Calculated properties

## Ba1 Mo2 O8 Sr1 (Pm, no. 6), (100) in-plane biaxial strain of +1.6%
PET-OMAD-S (machine-learned potential) results
remark: without LO-TO splitting
highest zone-center phonon: 898 cm-1
experiment: unstrained Ba1 Mo2 O8 Sr1 (alloy, I41/a): highest zone-centre phonon = 892 cm⁻¹ (FT-Raman)

## Au1 Ba1 Na1 Se1 Te1 (P2, no. 3)
HSE06 results
computed smallest direct gap: 3.076 eV

## As2 Nb1 Ta1 (Pc, no. 7)
r2SCAN results
bulk modulus: 180 GPa

## Al1 Ga1 In2 O6 (P-6m2, no. 187), (0001) in-plane biaxial strain of +1.6%
HSE06 results
computed smallest direct gap: 3.713 eV

## Mg1 O2 Rb2 (Ibam, no. 72)
r2SCAN results
remark: without LO-TO splitting
highest zone-center phonon: 544 cm-1

## PtAg4Sn (C2/m)
r2SCAN results
volume: 17.7 Å³/atom

## Ge1 O8 Pb2 Si1 (C2/m, no. 12)
HSE12s results
computed band gap: 1.71 eV

## Ba1 Ge1 Zn1 (P63/mmc, no. 194)
HSEsol results
lowest optical phonon at the zone centre (negative if imaginary): 67.44 cm⁻¹

## Cu1 P2 Zr1 (P4/nmm, no. 129)
r2SCAN results
resistivity at 300 K: 28.6 μΩ cm

## MgBe2S3 (Cc)
r2SCAN results
mean electronic relative permittivity: 4.551
long-wavelength refractive index (mean over directions): 2.133

## Na1 S1 Sc1 Se1 (R3m, no. 160)
LAK results
electron effective mass: 0.99 m_e

## Ag3 Al2 Cu3 (P-62m, no. 189)
PET-OMAD-S (machine-learned potential) results
bulk modulus: 117 GPa

## calcium carbonate (CaCO3) (Imm2, no. 44)
rMS-RPBEl results
computed smallest direct gap: 5.618 eV

## VGe (P213)
HISS results
lowest optical phonon at the zone centre (negative if imaginary): 117.5 cm⁻¹

## As1 Nd1 O1 Ru1 (P4/nmm, no. 129)
PBEsol results
density: 8.417 g/cm³
mean distance to the nearest neighbour: 2.356 Å
lattice constant a: 4.038 Å
lattice constant c: 8.136 Å
mean distance from the Nd site to its 4 nearest neighbours: 2.305 Å
experiment: a = 4.079 Å

## As2 Ga5 N3 (R3m, no. 160), (10-10) in-plane biaxial strain of +2%
PBEsol results
lowest optical phonon at the zone centre (negative if imaginary): 45.18 cm⁻¹

## Ag1 F6 K1 Si1 (P312, no. 149)
PET-MAD-S 1.6 (machine-learned potential) results
formation energy: -2.93 eV/atom

## Ag3 S1 Se3 Ta1 (R3m, no. 160), (0001) in-plane biaxial strain of -0.75%
PBEsol results
volume: 27.7 Å³/atom

## W3MoS4O4 (Pm), -3% uniaxial strain along [100]
rVV10 results
remark: without LO-TO splitting
highest zone-center phonon: 619 cm-1

## Al1 Mo3 W2 (P4/mmm, no. 123)
BEEF-vdW results
density of states within about 0.2 eV of the Fermi level: 1.018 states/eV per atom

## Cd1 Mg1 Se4 Zn2 (I-42m, no. 121)
CAM-B3LYP results
bulk modulus: 58 GPa

## Mo2BP (P63/mmc), on the lattice of Ta2BP
r2SCAN results
computed band gap: 0.00 eV

## Cu2 Ga1 In1 Se4 (I-4, no. 82)
PBEsol results
bulk modulus: 66 GPa

## Cr1 Fe2 Ti1 (P4/mmm, no. 123)
rSCAN results
remark: doubtful
computed band gap: 0.00 eV

## RbN3 (R-3m)
DD-PBE0 results
computed smallest direct gap: 7.807 eV

## Mg1 Y3 (Pm-3m, no. 221)
PET-OMat-S (machine-learned potential) results
volume: 30.2 Å³/atom

## C1 Ge1 Si1 (Imm2, no. 44), -3% [100] uniaxial strain
PBEsol results
remark: without LO-TO splitting
highest zone-center phonon: 707 cm-1

## Cu1 Ir2 Y3 (P4/mmm, no. 123)
PBEsol results
remark: doubtful
electron-phonon coupling constant λ: 0.281

## yttrium orthoaluminate (YAlO3) (Pnma, no. 62), -2.4% (001) biaxial strain, out-of-plane dimension fixed
HISS results
computed smallest direct gap: 8.152 eV

## Hg4Zn3Se2Te5 (R3m), +0.8% biaxial strain in the (11-20) plane
PBEsol results
lowest optical phonon at the zone centre (negative if imaginary): 15.44 cm⁻¹

## C49 zirconium disilicide, +1.5% [100] uniaxial strain
r2SCAN results
lattice constant a: 3.744 Å
lattice constant b: 14.79 Å
lattice constant c: 3.655 Å
density: 4.837 g/cm³
mean distance to the nearest neighbour: 2.581 Å
shortest distance from Si to its first shell of neighbours: 2.393 Å
experiment: ZrSi2 (Cmcm): a = 3.698, b = 14.761, c = 3.665 Å (X-ray powder diffraction, on the paper's own axes); unstrained ZrSi2 (orthorhombic, Cmcm): density = 4880 kg/m³

## Ag1 Ga1 Mg6 (I4/mmm, no. 139)
r2SCAN results
density: 3.275 g/cm³
mean distance to the nearest neighbour: 2.946 Å
lattice constant a: 4.527 Å
lattice constant c: 16.00 Å
mean distance from the Ag site to its 8 nearest neighbours: 2.868 Å